Calculated properties

Q: What does PBEsol on HSE06 bands + SOC give for rhombohedral NaYSe2 (space group R-3m) (-1.6% biaxial strain in the (0001) plane)?
A: The 300 K electron mobility averaged over x, y and z is 41.02 cm²/(V s), the μn (∥ strain plane, avg., 300 K) is 45.07 cm²/(V s), the μn (300 K, normal to strain plane) is 32.91 cm²/(V s), the p-type carrier mobility at 300 K (orientational average) is 37.90 cm²/(V s), the average hole mobility in the strained plane at 300 K is 51.35 cm²/(V s) and the 300 K hole mobility in the direction normal to the strained plane is 11.00 cm²/(V s).

Task: estimate the EAM (force field) result for fluorite-type PtAl2 (space group Fm-3m) (at 3 GPa) (remark: without LO-TO splitting).
Answer: highest-frequency Γ mode without LO–TO splitting 259 cm^-1

Q: What does MACE-MPA-0 (machine-learned potential) give for Ni3PdIn2 (space group P-6m2)?
A: The formation enthalpy is -0.1 eV per atom.

Task: estimate the PET-OMAD-S (machine-learned potential) result for A15 triniobium tin.
Answer: formation enthalpy -0.2 eV per atom
In the lab, NbSn0.3333 (alloy, Pm-3n) shows a formation enthalpy of -21.59 kJ/mol (298 K, Knudsen effusion mass spectrometry at high temperature).

Q: What does DFT-PBE give for ferroelectric sodium nitrite (+1.5% shear strain between [010] and [100])?
A: The strain-induced change in total energy is 0.175 meV/atom and the τ is 0.149 GPa.

Q: What does HSE06@PBE give for layered LiRhO2 (-3% biaxial strain in the (0001) plane) (remark: doubtful: the step to a band edge, which was taken from another method's bands, may not hold here)?
A: The calculated VBM–CBM gap is 3.2 eV.

Task: estimate the rigid-ion Morse (force field) result for rutile SnO2 (space group P42/mnm) (+1% uniaxial strain along [001], other dimensions held) (remark: without LO-TO splitting).
Answer: highest-frequency Γ mode without LO–TO splitting 848 cm^-1
In experiments on unstrained SnO2 (rutile, P42/mnm), the highest zone-centre phonon is 776 cm⁻¹ (single crystal, B2g, Raman).

Q: What does DFT-r2SCAN give for tetragonal HfZrC2 (space group P4/mmm) (1 + 1 superlattice)?
A: The c-axis resistivity scaling figure of merit (ρ0λ) is 29.44 10⁻¹⁶ Ω m².

Q: What does DFT-PBE give for tetragonal Ta2Si (ditantalum silicide) (space group I4/mcm)?
A: The mean density of states in a window of roughly ±0.2 eV centred on EF is 0.563 states/eV per atom.

Q: What does DFT-PBE give for trigonal ScInGaN3 (space group P3m1)?
A: The bulk modulus B is 191 GPa.

Q: What does MACE-MPA-0 (machine-learned potential) give for rock-salt LaTe (space group Fm-3m) (-1.5% biaxial strain in the (111) plane)?
A: The average volume per atom is 34 Å3/atom.
In experiments on unstrained LaTe (Fm-3m), the volume is 33.32 Å³/atom (diffraction).

Q: What does PBE0 give for zinc-blende BP (space group F-43m) (-1.5% biaxial strain in the (111) plane)?
A: The calculated Eg (direct) is 4.860 eV.
In the lab, BP (F-43m) shows a smallest direct gap of 4.25 eV (film, photo- and electroreflectance).